Computed values

GaAlS3 (space group #31) by PBEsol -> calculated bandgap energy 1.4 eV
AgCrS2 (space group #12), biaxially strained by -2.4% in the (001) plane by MACE-MPA-0 (machine-learned potential) -> volume 20 Å³ per atom; vs experiment: unstrained AgCrS2 (R3m): volume 18.11 Å³/atom (diffraction)
CdZnS2 (space group #156), uniaxially strained by +3% along [11-20] by PET-OMAD-S (machine-learned potential) -> volume 22 Å³ per atom
Al4P2AsSb (space group Pmm2), at 1.5 GPa by PBE (remark: doubtful) -> ε(0) 12
SnSb2Te4, sheet, in-plane strain: +1.5%, biaxial by LDA -> valence band maximum below the vacuum level 5.1 eV
Zn2SSe (space group #115), uniaxially strained by -1% along [100] by GLLB-SC -> calculated bandgap energy 2.8 eV
Na2OsSe4 (space group #189) by SevenNet-l3i5 (machine-learned potential) -> lowest optical-branch frequency at the BZ center (negative for an imaginary mode) 19.16 cm⁻¹
MgZn3O4 (space group #156) by r2SCAN -> bulk modulus K 143 GPa
TiWNbC2 (space group #160) by PET-OMat-S (machine-learned potential) -> ΔEf -0.5 eV/atom
C, sheet, +2% uniaxial strain in its plane, at right angles to a shortest lattice vector, other dimensions held by revPBE (remark: doubtful: the k-mesh, or the interpolation on it, may be too coarse) -> E(ε) − E(0) 9.227 meV per atom, in-plane uniaxial stress (+ tensile, − compressive) 6.414 N/m
HfTiO4 (space group #65) by PBEsol -> ΔEf -3.4 eV/atom; vs experiment: HfTiO4 (orthorhombic alpha-PbO2 type, disordered, Pbcn): formation enthalpy -2034 kJ/mol, or -3.513 eV/atom (powder, 298 K, oxide-melt solution calorimetry with tabulated oxide enthalpies)
SrZn2Ge2 (space group #139), at a pressure of 1 GPa by PBEsol -> volume 20 Å³ per atom
γ-P3N5, uniaxially strained by -2.4% along [001] by LDA -> calculated min. direct gap 3.115 eV
cubic HfO2, at a pressure of 9 GPa by GW (G0W0 from PBEsol) -> calculated bandgap energy 5.4 eV; vs experiment: HfO2 (amorphous) at ambient pressure: band gap 5.7 eV (electron energy loss spectroscopy)
NbMoSi4 (space group #65) by PET-OMat-S (machine-learned potential) -> ΔEf -0.5 eV/atom
CuBiOTe (space group #129), biaxially strained by +1% in the (100) plane by PBEsol -> E(ε) − E(0) 1.305 meV per atom, mean in-plane stress σ∥ (positive = tensile) 1.191 GPa